How well do first-principles methods describe Na3FeO3 (P21/c)?

Volume: calculated: r2SCAN+U 13.5 Å³/atom; PBE+U 14.12 Å³/atom; r2SCAN meta-GGA 13.4 Å³/atom | measured: 13.73 Å³/atom (diffraction)